First-principles data

Calculations on TaNi6Cd intermetallic (P4/mmm) (ε_biax = -2% in the (001) plane) with HSE06 hybrid DFT yield a calculated E_g of 0.00 eV.
Calculations on BaSF (C2/m) with HSE06 hybrid DFT yield a unit-cell edge length a of 6.104 Å, a b lattice parameter of 6.207 Å, a c-axis length of 7.440 Å, a theoretical density of 4.563 g/cm³, a ⟨d_NN⟩ of 2.460 Å and a conventional unit cell angle β of 103.4 degrees. Experimentally, it has a = 6.101 Å (single crystal, 293 K, single-crystal X-ray diffraction, on the paper's own axes).